First-principles data

hexagonal SrAuBi in P63mc by GGA-PBEsol => atomic volume 28.4 Å3/atom [experimental value: SrAuBi (P63/mmc): volume 28.80 Å³/atom (diffraction)]
rhombohedral Te2As2S in R-3m by MS-PBEl (remark: doubtful: it includes the strain energy of another functional's geometry) => formation enthalpy 0.00 eV/atom
Mg3ZnAl in C2/m, (110) surface, 8.3 Å film by rev-vdW-DF2 => DOS near EF (about ±0.2 eV) 0.476 states/eV per atom
NaTi5Se8 in C2/m, neutral Se vacancy (site 3 of 4), 28-atom cell, from the pure elements by r2SCAN+SOC (remark: doubtful: it includes the strain energy of another functional's geometry) => defect formation energy 3.54 eV
hexagonal Fe6SiGe2 in P-62m by GGA-PBEsol => DOS near EF (about ±0.4 eV) 0.760 states/eV per atom, DOS spin polarization near EF -58.82 %, largest on-site spin moment 2.256 Bohr magnetons, magnetocrystalline anisotropy energy (MAE, easy axis positive) -0.025 meV/atom, uniaxial magnetocrystalline anisotropy constant Ku (positive for easy axis) -0.345 MJ/m³, orbital magnetic moment of the most magnetic element 0.050 Bohr magnetons
PdAl2, thin (110)-oriented layer, t ≈ 15 Å, outermost Al atoms replaced with Ga by GGA-PBEsol => DOS near EF (about ±0.2 eV) 0.402 states/eV per atom
rhombohedral Ca3Ta3WN8 in R-3m, carbon-on-nitrogen substitution (6-fold site), on 1 of 16 sublattice sites by HSE12s => DOS near EF (about ±0.4 eV) 0.291 states/eV per atom
Fe4RhPd4 in I4/mmm, neutral Pd-on-Fe antisite, 27-atom cell, from the pure elements by GGA-PBEsol => defect formation energy -0.37 eV
tetragonal LaHfRh2 in P4/mmm by PET-MAD-S 1.6 (machine-learned potential) (remark: without LO-TO splitting) => highest Γ-point phonon frequency 168 1/cm
orthorhombic CaLa2Ni2 in Cmmm by HSE06 hybrid DFT => theoretical band gap 0.00 eV
TiV2Se6, neutral titanium on the vanadium site in a sheet, 27-site supercell, all Δμ = 0 relative to the elemental phases by GGA-PBEsol => defect formation energy -1.14 eV
orthorhombic Zr3GeN in Cmcm, hafnium-on-zirconium substitution (14-fold site), on 1 of 18 sublattice sites by mBEEF (remark: doubtful: it includes the strain energy of another functional's geometry) => ΔE_sub 0.12 eV